We ran r²SCAN on Ba3Y2O5Se (#123) and found that its volume is 20 A^3/atom.

When LaPd (#62) is calculated with r²SCAN, the volume is 26 A^3/atom.

When Ba2EuPt2 (#164) is calculated with GGA-PBE, the volume is 38 A^3/atom.

When CsRu2P2 (#38) is calculated with r2SCAN+rVV10, the volume is 24 A^3/atom.

We ran r2SCAN+rVV10 on TlCdGaS4 (#82) and found that its volume is 25 A^3/atom.

We ran r²SCAN on Tl2BaCr2O8 (#166) and found that its volume is 16 A^3/atom.

When Si(SeO3)2 (#205) is calculated with r²SCAN, the volume is 12 A^3/atom.

When Sc2Sb (#129) is calculated with r2SCAN+rVV10, the volume is 23 A^3/atom. As measured, it has a volume of 23.09 Å³/atom (293 K, diffraction).

When LiTh4Sb2Te3 (#164) is calculated with r2SCAN+rVV10, the volume is 31 A^3/atom.

When cesium lithium tungstate (CsLiWO4) (#216) is calculated with rev-vdW-DF2, the volume is 22 A^3/atom.

We ran r²SCAN on YCuPb (#186) and found that its volume is 22 A^3/atom.

We ran r2SCAN+rVV10 on cadmium (Cd) (#164) and found that its volume is 22 A^3/atom. Experimentally, Cd (P63/mmc) has a volume of 21.59 Å³/atom (diffraction).

We ran vdW-DF-cx on YTeCl (#59) and found that its volume is 32 A^3/atom.

When LaPdAs (P63/mmc) is calculated with GGA-PBEsol, the volume is 22 A^3/atom.

We ran r²SCAN on Na10Li18Si7O28 (#1) and found that its volume is 11 A^3/atom.

We ran r²SCAN on K2Cu9S6 (#1) and found that its volume is 17 A^3/atom.

We ran r²SCAN on antifluorite Li2S (Fm-3m) and found that its volume is 15 A^3/atom. When it is measured, the volume is 15.62 Å³/atom (diffraction).

When PbPtS2 (P4bm) is calculated with r²SCAN, the volume is 22 A^3/atom.

We ran r2SCAN+rVV10 on Tl2Cu9Se6 (#123) and found that its volume is 18 A^3/atom.

We ran r²SCAN on Na2Al2O(BO3)2 (#163) and found that its volume is 12 A^3/atom. In the lab, it shows a volume of 11.78 Å³/atom (diffraction).

When Sc2CCl2 (#166) is calculated with optB88-vdW, the volume is 18 A^3/atom.

When KAgO (#139) is calculated with r²SCAN, the volume is 22 A^3/atom. Experiment gives it a volume of 22.40 Å³/atom (diffraction).

We ran r²SCAN on Ba5Nb2O10 (C2) and found that its volume is 16 A^3/atom.

When HZO (HfZrO4) (#4) is calculated with r²SCAN, the volume is 11 A^3/atom.

When NaBa2VO5 (#9) is calculated with r²SCAN, the volume is 17 A^3/atom.

We ran r²SCAN on FeB-type YCu (Pnma) and found that its volume is 22 A^3/atom.

We ran r2SCAN+rVV10 on ZrVP (Pnma) and found that its volume is 15 A^3/atom. Measurements on it find a volume of 15.39 Å³/atom (diffraction).

We ran r²SCAN on CaBiO2Br (I4mm) and found that its volume is 20 A^3/atom.

When indium sulfide bromide (InSBr) (#11) is calculated with r2SCAN+rVV10, the volume is 26 A^3/atom.

We ran r2SCAN+rVV10 on RbI5 (#9) and found that its volume is 44 A^3/atom.

When CaSeO4·2H2O (#15) is calculated with r2SCAN+rVV10, the volume is 11 A^3/atom.

When La2Pd2Pb (P4/mbm) is calculated with r²SCAN, the volume is 25 A^3/atom. As measured, it has a volume of 24.87 Å³/atom (diffraction).